When a molybdenum dopant on a manganese site in L10 MnGa (P4/mmm) (6.25% Mo-doped, under +1.5% (001) epitaxial strain) is calculated with PBEsol, the electronic density of states near the Fermi level (within about 0.4 eV) is 0.554 states/eV per atom, the spin polarization around the Fermi energy is -27.25 %, the M_tot per cell is 37.36 Bohr magnetons and the highest spin magnetic moment among all atomic sites is 2.509 Bohr magnetons.
We ran PBE on a (110)-oriented tetragonal NbMoCr2N2 surface (P4mm) (8.5 Å thick) (remark: doubtful) and found that its surface formation energy is 1.82 J/m².
When a germanium dopant on a silicon site in Cr3Si-type Mo3Si (1 in every 8 substituted) is calculated with MACE-MPA-0 (machine-learned potential), the ΔE_sub is 0.65 eV.
We ran PBE+D4 on zinc-blende CdSe (F-43m) and found that its volume is 28.7 Å^3/atom. Experiment gives CdSe (P63mc) a volume of 28.05 Å³/atom (diffraction).
We ran r2SCAN on LiBeIrCu (F-43m) and found that its a-axis lattice constant is 5.549 Å.
We ran PBEsol on monoclinic HfZrNbGeO8 (Pm) and found that its volume is 11.2 Å^3/atom.
When orthorhombic VNbO5 (Pmc21) is calculated with PBE, the theoretical density is 3.303 g cm⁻³, the average distance from each atom to its closest neighbor is 1.774 Å, the a-axis lattice constant is 3.437 Å, the b lattice parameter is 5.484 Å, the c is 11.94 Å and the mean nearest-neighbour (NN) distance of vanadium for a coordination number of 5 is 1.829 Å.
We ran PET-OMat-S (machine-learned potential) on the (010) surface of TiVO4 (Cmmm) (13.1 Å film) and found that its surface formation energy is 0.42 J/m².
When the (11-20) surface of MoRu (P-6m2) (5.5 Å film) is calculated with PBE, the electronic density of states near the Fermi level (within about 0.2 eV) is 1.182 states/eV per atom.
When the (010) surface of HfZr2TiN2 (Amm2) (15.4 Å film) is calculated with PBE, the E_vac − EF is 3.37 eV.
We ran PET-MAD-S 1.6 (machine-learned potential) on the (100) surface of In6Al (C2/m) (11.7 Å film) and found that its surface formation energy is 0.35 J/m².
We ran PBEsol on hexagonal LaYAl6 (P-6m2) and found that its longitudinal wave speed cL in a polycrystal is 5.730 km s⁻¹, its polycrystalline transverse sound velocity is 3.337 km s⁻¹ and its Debye temperature derived from elastic moduli is 403.1 K.
We ran PBE on neutral antisite vanadium on the hafnium sublattice (site 1 of 2) in tetragonal AlHf2VO8 (I-4) (24 atoms/cell) and found that its average outward relaxation of the first-neighbor shell around the defect is -0.048 Å and its max. displacement of host atoms is 0.210 Å.
We ran SCAN on monoclinic ScIn2Al3N6 (Cm) and found that its conduction-band effective mass is 0.25 m0.
We ran PBE+D3(BJ) on a neutral antimony self-interstitial in trigonal BiSbTe2 (P3m1) (36 atoms/cell) (remark: doubtful: the moment doesn't fit the electron count, so bands are partly filled on this k-mesh) and found that its M_tot per cell is 0.602 Bohr magnetons and its highest spin magnetic moment among all atomic sites is 0.072 Bohr magnetons.
When a (110)-oriented cubic Au surface (Im-3m) (9.2 Å thick) is calculated with PBEsol, the average distance from each atom to its closest neighbor is 2.799 Å, the geometric slab thickness excluding atomic radii is 6.855 Å and the shortest nearest-neighbor distance is 2.791 Å.
When Te substituting for Sb in KCdSb (P4/nmm) (1 in 8) is calculated with vdW-DF-cx (remark: doubtful: it includes the strain energy of another functional's geometry), the ΔE_sub is -0.53 eV.
We ran PBE on a (001)-oriented film of NiAl2 (~12 Å thick ({001} of the parent tetragonal lattice), outermost Al replaced by In) and found that its calculated band gap Eg is 0.00 eV.
When a (110)-oriented tetragonal MnFe surface (P4/mmm) (3.4 Å thick) is calculated with PBE (remark: doubtful), the E_vac − EF is 4.62 eV.
We ran PBE on InN (F-43m) and found that its a-axis lattice constant is 5.052 Å, its theoretical density is 6.637 g cm⁻³, its average distance from each atom to its closest neighbor is 2.188 Å and its shortest nearest-neighbor distance is 2.188 Å. Experimentally, it has a = 4.98 Å (3C, 298 K) and a density of 6.97 g/cm³ (cubic, X-ray).
When rhombohedral KNbS3 (R3m) is calculated with PBE0@PBE, the calculated band gap Eg is 2.10 eV.
We ran PBE on a neutral vacant nitrogen site in rock-salt GaN (Fm-3m) (32 atoms/cell) and found that its average outward relaxation of the first-neighbor shell around the defect is 0.027 Å and its max. displacement of host atoms is 0.027 Å.
We ran HSE06 on the (11-20) surface of MgHg2S2Se (P3m1) (6.3 Å film) and found that its conduction band minimum below the vacuum level is 3.91 eV.
We ran PBE on a (11-20)-oriented trigonal Sn3CGe2 surface (P3m1) (4.1 Å thick) (remark: doubtful: it includes the strain energy of another functional's geometry) and found that its surface formation energy is 0.39 J/m².